Computed values

Task: estimate the a Pourbaix diagram (r²SCAN+rVV10, with tabulated energies of ions and oxides) result for ordered Bi2Te1.5Se1.5 in R-3m.
Answer: max. dissolved or volatilized atom fraction (O and H not counted, pH 7, E = −0.7 to 0.7 V) 60 %, volume ratio of oxygen-containing solid products to the parent phase at its least stable potential between −0.7 and 0.7 V at pH 7 0.7 and maximum Pourbaix decomposition energy at pH 7 from −0.7 to 0.7 V 0.71 eV atom⁻¹